bismuth monotelluride (BiTe) (Fm-3m)
functional: r2SCAN+rVV10
net transport spin polarization along the majority-spin direction: 0.00 %
RMS Fermi velocity v$_{F}$,rms: 14.36 10⁵ m/s
min. plasma freq. over all directions: 10.37 eV
resistivity scaling figure of merit ρ$_{0}$ × λ: 6.7 10⁻¹⁶ Ω m²
minimum ρλ over the transport axes: 6.7 10⁻¹⁶ Ω m²
(ρλ)_max (worst axis): 6.7 10⁻¹⁶ Ω m²

Hf$_{5}$VSi$_{4}$ (P4/m)
functional: r²SCAN
volume: 17.3 Å^3/atom

Ba$_{2}$SrThTe$_{7}$ (Imm2)
functional: r2SCAN+rVV10
κ$_{L}$ along a at 300 K (BTE, r2SCAN): 0.63 W/(m·K)
κ$_{ph}$(300 K) parallel to b from the Peierls–Boltzmann equation at the r²SCAN level: 0.47 W/(m·K)
κ$_{L}$ along c at 300 K (r2SCAN-BTE): 0.52 W/(m·K)
phonon mean free path at 50% cumulative lattice thermal conductivity at 300 K (BTE, r2SCAN): 9.1 nm
isotope-pure κ$_{ph}$ at T = 300 K, averaged over directions (BTE, r2SCAN): 0.54 W/(m·K)
Γ$_{4ph}$/Γ$_{total}$ of heat-carrying phonons at 300 K (r2SCAN, BTE): 17.8 %

InWO$_{4}$ (Cmmm)
functional: r2SCAN+DMFT at 600 K with no U on the anions, paramagnetic, at long wavelengths
long-wavelength index of refraction from dynamical mean-field theory: 2.64

Li$_{4}$Mo$_{3}$O$_{8}$ (C2)
functional: r2SCAN+U
crystallographic density D$_{x}$: 4.55 g/cc
energy relative to competing phases: 68 meV/atom

Ca$_{2}$P$_{2}$Se$_{6}$ (P2$_{1}$/c)
functional: derived from AMSET without the carriers' screening of phonons (r2SCAN's bands fitted to HSE06's, with spin-orbit coupling), and from the phonons' Boltzmann equation (r2SCAN+rVV10)
ZT_max (p-type, T = 900 K, κ$_{ph}$ scaled from 300 K): 0.477

Th$_{2}$Au$_{3}$Al$_{4}$Si$_{2}$ (Cmmm)
functional: r²SCAN
G: 67 GPa
Young's modulus E: 171 GPa

Y$_{3}$GaO$_{6}$ (Cmc2$_{1}$)
functional: Boltzmann equation in r2SCAN
ratio of coherence conductivity κ$_{c}$ to total lattice thermal conductivity κ$_{L}$ at 300 K (BTE with the r2SCAN functional): 8.00 %
max/min LTC anisotropy at 300 K (DFT-r2SCAN + BTE): 1.66
smallest principal value of the lattice thermal conductivity tensor at 300 K from the Boltzmann transport equation with r²SCAN: 4.37 W/(m·K)
mean phonon Γ/ω (r2SCAN, 300 K): 1.8 %
average κ$_{L}$ at 300 K (BTE, r2SCAN): 5.73 W/(m·K)

TlWSbO6 (Ima2)
functional: Boltzmann equation in r2SCAN
ratio of coherence conductivity κ$_{c}$ to total lattice thermal conductivity κ$_{L}$ at 300 K (BTE with the r2SCAN functional): 22.17 %
max/min LTC anisotropy at 300 K (DFT-r2SCAN + BTE): 1.44
smallest principal value of the lattice thermal conductivity tensor at 300 K from the Boltzmann transport equation with r²SCAN: 1.41 W/(m·K)
r2SCAN Boltzmann-equation mean phonon linewidth relative to frequency at 300 K: 3.95 %
r2SCAN direction-averaged lattice thermal conductivity κ$_{L}$ at 300 K: 1.69 W/(m·K)

MgGa$_{2}$GeN$_{4}$(112) surface (I-42m)
functional: r2SCAN+rVV10
remark: may be polar
surface energy per unit area: 2.82 J m⁻²

ZnBe3Se4 (R3m)
functional: HSE06
computed minimum vertical gap between the valence and conduction bands: 3.88 eV
computed electronic band gap E$_{g}$ with SOC included: 2.92 eV
crystallographic density D$_{x}$: 4.57 g/cc
energy relative to competing phases: 39 meV/atom

ScAsO3 (Pnma)
functional: G0W0 with the Bethe-Salpeter equation (from r2SCAN)
G0W0-BSE energy of the first direct exciton: 4.14 eV
computed exciton binding energy included in the optical gap: 0.48 eV

Na5Zr2F13 (C2/m), (001) surface
functional: r²SCAN
surface energy per unit area: 0.45 J m⁻²

perovskite LaPdO3
functional: linear response in r2SCAN
EPC constant λ (r2SCAN, SOC-corrected where applicable): 0.98

silver orthovanadate (Ag$_{3}$VO$_{4}$) (C2/c)
functional: r²SCAN
Debye sound velocity: 1.61 km/s
highest acoustic velocity v$_{max}$ over all propagation directions: 4.68 km/s
speed of the slowest acoustic mode in its slowest direction: 1.02 km/s
polycrystalline specific acoustic impedance ρv_L: 23.6 MRayl
Cahill minimum thermal conductivity κ$_{min}$ at 300 K: 0.59 W/(m·K)

cubic scandium trifluoride
functional: HSE06
computed electronic band gap: 8.81 eV

Ca$_{3}$LaIn$_{4}$ (R-3m)
functional: r2SCAN+rVV10
compression modulus: 44 GPa

Sr$_{3}$Ga$_{2}$O$_{6}$ (I4/mmm)
functional: phonons at Γ and the response to a field (r2SCAN)
ε$_{s}$ (AMSET input): 15.3
effective phonon energy for polar optical scattering: 58 meV

kesterite-type Cu$_{2}$ZnSiTe$_{4}$
functional: HSEsol
computed electronic band gap: 1.36 eV
measured: Cu2ZnSiTe4 (tetragonal, I-42m): band gap 1.47 eV

Ce$_{6}$MgS$_{12}$ (R-3)
functional: r2SCAN+rVV10
crystallographic density D$_{x}$: 4.42 g/cc
energy relative to competing phases: 77 meV/atom
atomization energy per atom: 5.47 eV/atom
Fermi-level density of states: 1.14 per eV per atom

YbSe2 (I4/mcm), temperature: 300
functional: HSE06
BTE-predicted c-direction phonon thermal conductivity κ$_{ph}$ at 300 K in HSE06: 2.33 W/(m·K)

barium manganese arsenide (BaMn$_{2}$As$_{2}$) (I4/mmm)
functional: r²SCAN
maximum local magnetic moment: 3.94 μB
net magnetization: 0.00 T
E(lowest non-FM order) − E(FM): -441 meV per magnetic atom
measured: ordered moment 3.88 μB (for Mn, at 10 K, by neutron diffraction, on a powder)

α-GeTe (R3m)
functional: Meep, on r2SCAN+D4 with the gap of HSE06
wire-grid polarizer extinction ratio at 248 nm: 20.2 dB
transmission of the wire grid at 248 nm: 49 %

YMoO3 (Pnma), temperature: 300, mass of: Y, mass: 138.9
functional: Boltzmann equation in the hybrid HSE06, with Y's mass set to 138.9
phonon ⟨Γ/ω⟩ at 300 K (HSE06, BTE, modified mass for one element): 4.40 %
κ$_{C}$/(κ$_{P}$ + κ$_{C}$) at T = 300 K (phonon BTE, HSE06, mass substitution on one element): 19.92 %
4ph share of the total scattering rate of heat-carrying phonons at 300 K (HSE06 phonon BTE, mass substitution on one element): 21.4 %
phonon mean free path at 50% cumulative lattice thermal conductivity at 300 K (BTE, HSE06, one element's mass changed): 6.8 nm

Sc$_{2}$InC MAX phase(10-11) surface
functional: r²SCAN
surface energy per unit area: 1.31 J m⁻²

Ti$_{2}$Nb$_{2}$C$_{3}$ (C2/m)
functional: r²SCAN
enthalpy of formation: -0.81 eV/atom

Mn$_{3}$O$_{5}$(OH) (Cm), (201) slab
functional: r²SCAN
remark: may be polar
surface energy per unit area: 0.76 J m⁻²

BaCaSn(101) surface (Pnma)
functional: r2SCAN+rVV10
surface energy per unit area: 0.67 J m⁻²

ordered Mg$_{0.75}$Cd$_{0.25}$S (P-43m)
functional: HSE06
magnetization M: 0.00 Bohr magnetons per atom

La$_{3}$ScS$_{6}$ (R-3), temperature: 300
functional: PBEsol
largest principal value of the PBEsol BTE lattice thermal conductivity tensor at 300 K: 2.67 W/(m·K)
directionally averaged isotopically pure lattice thermal conductivity κ$_{lat}$ at 300 K from the Boltzmann transport equation with the PBEsol functional: 2.39 W/(m·K)
4ph share of the total scattering rate of heat-carrying phonons in a PBEsol phonon BTE calculation at 300 K: 5.5 %
Λ$_{50}$ (PBEsol phonon BTE, 300 K): 61.3 nm
phonon thermal conductivity in the a direction at 300 K from the BTE with PBEsol force constants: 2.67 W/(m·K)
lattice thermal conductivity along the b axis at 300 K from the Boltzmann transport equation with PBEsol: 2.67 W/(m·K)

calcite-type aluminum orthoborate (R-3c)
functional: r2SCAN+rVV10
crystallographic density D$_{x}$: 3.62 g/cc
energy relative to competing phases: -21 meV/atom
atomization energy per atom: 6.73 eV/atom

BiInS$_{2}$ (P2$_{1}$/m)
functional: r²SCAN
crystallographic density D$_{x}$: 5.97 g/cc
energy relative to competing phases: 19 meV/atom
atomization energy per atom: 3.20 eV/atom